Computed values

VCrAs2 (Pmc21, no. 26), transition: Néel; r2SCAN linear response, Monte Carlo; AFM transition temperature T_N from linear-response Jij: 656 K
GdPdBi (F-43m), transition: Néel; r2SCAN+U linear response, Monte Carlo; AFM transition temperature T_N from linear-response Jij: 19 K [lab value: Néel temperature 13.2 K (from the heat capacity and magnetisation, on a single crystal)]
Mg3NiO4 (Pm-3m, no. 221), transition: Néel; r2SCAN linear response, Monte Carlo; AFM transition temperature T_N from linear-response Jij: 485 K